Calculated properties

- diindium monoxide in Pn-3m, no. 224: DFT-LDA density of states within about 0.2 eV of the Fermi energy 0.520 states/eV per atom, elastic tensor component C11 78.19 GPa, elastic tensor component C12 52.18 GPa, elastic tensor component C44 -11.52 GPa
- copper thiogallate in P3m1, no. 156, +1% biaxial strain in the (10-10) plane: r2SCAN meta-GGA (remark: doubtful: the average over energy may be far from the value at the Fermi level itself, and can even change the other way) density of states within about 0.2 eV of the Fermi energy 0.099 states/eV per atom
- SnSiTe in P4/nmm, no. 129: rVV10 density of states within about 0.2 eV of the Fermi energy 0.478 states/eV per atom
- FeGa2 in P4/mmm, no. 123, on the lattice of FeSi2: RPBE density of states within about 0.2 eV of the Fermi energy 0.645 states/eV per atom, Fermi-surface average of vF 3.392 10⁵ m/s, spin polarization around the Fermi energy -35.61 %, largest local magnetic moment (spin contribution) 0.578 Bohr magnetons
- Ti2CSi in R-3m, at 2 GPa: DFT (PBE) density of states within about 0.2 eV of the Fermi energy 0.461 states/eV per atom
- Ag3CuPd2Sn2 in Amm2, no. 38: DFT (PBE) (remark: doubtful) density of states within about 0.2 eV of the Fermi energy 0.343 states/eV per atom
- ordered Ta0.2Nb0.8 in Fmmm, no. 69: DFT (PBE) density of states within about 0.2 eV of the Fermi energy 1.486 states/eV per atom
- La2CoSnO6 in Fm-3m, no. 225, at 10 GPa: DFT (PBE) density of states within about 0.2 eV of the Fermi energy 0.175 states/eV per atom, spin polarization around the Fermi energy -2.98 %, largest local magnetic moment (spin contribution) 0.090 Bohr magnetons
- CoCu2 in Fm-3m, no. 225: r2SCAN meta-GGA density of states within about 0.2 eV of the Fermi energy 0.407 states/eV per atom, Fermi-surface average of vF 7.017 10⁵ m/s, spin polarization around the Fermi energy -24.31 %, largest local magnetic moment (spin contribution) 1.919 Bohr magnetons
- HfWCSi in R3m, no. 160: r2SCAN meta-GGA density of states within about 0.2 eV of the Fermi energy 0.234 states/eV per atom, Fermi-surface average of vF 3.717 10⁵ m/s
- Bi2MnFeO6 in R3, no. 146: DFT (PBEsol) density of states within about 0.2 eV of the Fermi energy 0.409 states/eV per atom, spin polarization around the Fermi energy -96.83 %, largest local magnetic moment (spin contribution) 3.475 Bohr magnetons
- ordered NbSe1.5S0.5, sheet, +2.25% biaxial strain in its plane: DFT (PBE) density of states within about 0.2 eV of the Fermi energy 0.867 states/eV per atom, strain energy 12.39 meV atom⁻¹, average in-plane stress (tensile positive) 2.527 N/m
- BaRh2P2 in I4/mmm: revPBE density of states within about 0.2 eV of the Fermi energy 0.762 states/eV per atom
- CoNi3Sn4 in R3, no. 146: BLYP density of states within about 0.2 eV of the Fermi energy 0.679 states/eV per atom
- NbSeS, sheet: r2SCAN+SOC density of states within about 0.2 eV of the Fermi energy 0.911 states/eV per atom, average in-plane Young's modulus Y2D 90.71 N/m
- CuS in P42/mmc: DFT-LDA density of states within about 0.2 eV of the Fermi energy 0.388 states/eV per atom, Fermi-surface average of vF 6.304 10⁵ m/s
- MgPbS2 in P-6m2, no. 187: DFT (PBE) (remark: doubtful) density of states within about 0.2 eV of the Fermi energy 0.151 states/eV per atom
- TaAsCl in R3m, no. 160, +2.4% shear strain between [1-100] and [0001]: PBE+D3(BJ) density of states within about 0.2 eV of the Fermi energy 0.520 states/eV per atom, Fermi-surface average of vF 3.735 10⁵ m/s, strain energy 0.478 meV atom⁻¹, shear stress 0.341 GPa
- Ag2CuSn in P21/m: DFT (PBEsol) density of states within about 0.2 eV of the Fermi energy 0.247 states/eV per atom
- V2Co3Cu3 in C2/m, no. 12, -1.5% uniaxial strain along [001]: RPBE density of states within about 0.2 eV of the Fermi energy 0.637 states/eV per atom
- MgPtAgGa in F-43m, no. 216: DFT (PBEsol) density of states within about 0.2 eV of the Fermi energy 0.312 states/eV per atom, Fermi-surface average of vF 10.38 10⁵ m/s
- α-tin(II) oxide, -0.8% biaxial strain in the (001) plane: PBE+D3(BJ) density of states within about 0.2 eV of the Fermi energy 0.048 states/eV per atom, strain energy 1.433 meV atom⁻¹, average in-plane normal stress (+ tensile, − compressive) -1.355 GPa
- PtPdSi2 in P21/m, no. 11: DFT (PBE) density of states within about 0.2 eV of the Fermi energy 0.235 states/eV per atom
- nickel in Im-3m, no. 229: DFT (PBE) density of states within about 0.2 eV of the Fermi energy 1.647 states/eV per atom, Fermi-surface average of vF 2.657 10⁵ m/s, spin polarization around the Fermi energy -67.37 %, largest local magnetic moment (spin contribution) 0.582 Bohr magnetons; vs measured: Ni (Fm-3m): ordered moment 0.6 μB (for Ni, reduced to saturation at 0 K)
- Heusler Ni2MnGe in Fm-3m: DFT (PBE) density of states within about 0.2 eV of the Fermi energy 0.672 states/eV per atom, Fermi-surface average of vF 4.079 10⁵ m/s, spin polarization around the Fermi energy -23.88 %, largest local magnetic moment (spin contribution) 3.434 Bohr magnetons
- ordered PdGe0.25Si0.75 in Pm, no. 6, -2% biaxial strain in the (010) plane: LAK density of states within about 0.2 eV of the Fermi energy 0.214 states/eV per atom
- AlBNAs in R3m, at 1 GPa: r2SCAN+rVV10 density of states within about 0.2 eV of the Fermi energy 0.141 states/eV per atom
- Ag2CuAl2 in I4/mmm, no. 139: WC density of states within about 0.2 eV of the Fermi energy 0.198 states/eV per atom
- VHfCN in P4/mmm, no. 123: DFT (PBEsol) density of states within about 0.2 eV of the Fermi energy 0.603 states/eV per atom, Fermi-surface average of vF 4.542 10⁵ m/s
- Nb4TiCN4 in R3m, no. 160, at 5 GPa: r2SCAN meta-GGA density of states within about 0.2 eV of the Fermi energy 0.416 states/eV per atom
- ordered Ba2Mg0.5Cd0.5Sn in R-3m, no. 166: r2SCAN meta-GGA density of states within about 0.2 eV of the Fermi energy 0.213 states/eV per atom
- EuCo2Si2 in I4/mmm, no. 139, -3% biaxial strain in the (001) plane, other dimensions held: DFT (PBE) (remark: doubtful) density of states within about 0.2 eV of the Fermi energy 0.918 states/eV per atom, spin polarization around the Fermi energy 49.02 %